formula  symmetry  case  functional  remark  result  experiment
monoclinic C4H10Cl2N6O4Zn  P21/c, No. 14  at 2 GPa  DD-RSH-CAM  -  calculated VBM–CBM gap 8.49 eV  -
TiNb5NiPt  Pmm2  -  hybrid DFT (HSE06)  -  volume per atom 16.4 Å^3/atom  -
Fe2CoMn3  P2/m  -1.5% biaxial strain in the (010) plane  DFT (PBEsol)  -  average DOS within approximately ±0.4 eV of the Fermi level 1.267 states/eV per atom; largest on-site spin moment 1.090 Bohr magnetons; energy relative to the unstrained structure 9.326 meV atom⁻¹; mean in-plane stress (negative in compression) -10.04 GPa  -
orthorhombic K4Li2AlGaP4  I222, No. 23  -  hybrid DFT (HSE06)  -  a 6.127 angstrom; b 6.129 angstrom; lattice constant c 14.78 angstrom; density 2.339 g/cm3; mean NN distance 2.740 angstrom; smallest first-neighbour distance of gallium 2.438 angstrom  -
triclinic CsB3S5  P1, No. 1  ε_[100] = -3%, uniaxial  optB88-vdW  doubtful  directional harmonic mean hole mass ⟨1/mh*⟩⁻¹ 2.192 m₀  -
C14H10N4  P-1  -  rVV10  -  volume per atom 9.4 Å^3/atom  volume 9.92 Å³/atom (296 K, diffraction)
tetragonal GeSb2Te4  I-4m2, No. 119  -  PET-OMat-S (machine-learned potential)  -  volume per atom 32.4 Å^3/atom  -
tetragonal Ba2HfO4  I4/mmm, No. 139  -  DFT (PBEsol)  -  lowest zone-centre optic mode frequency (negative when imaginary) 83.39 cm⁻¹; mean electronic dielectric constant ε∞ 4.446; long-wavelength refractive index n∞ averaged over polarisation directions 2.109; extraordinary minus ordinary refractive index 0.030  -